Computed values

crystal	symmetry	method	result	observed
Cr1 In3 Pd12	P4/mmm	r²SCAN	NN Cr–Pd separation 2.74 Å; NN Pd–Pd separation 2.74 Å; NN Pd–In separation 2.81 Å	-
BiScSbO6	P-31c	r²SCAN	C$_{abs}$/V of a small sphere in water (400–700 nm) 12 μm²/μm³; C$_{abs}$/V of a small sphere in water (700–1350 nm) 6.1 μm²/μm³	-
FeB-type YNi	-	r²SCAN	average volume per atom 20 A^3/atom	volume = 20.34 Å³/atom (diffraction)
Al6 Cd4 Mo1 O16	I-43m	r2SCAN+SOC	energy separation of the spin-split valence bands 0.00 meV; spin-orbit-induced spin splitting in the conduction band 0.00 meV	-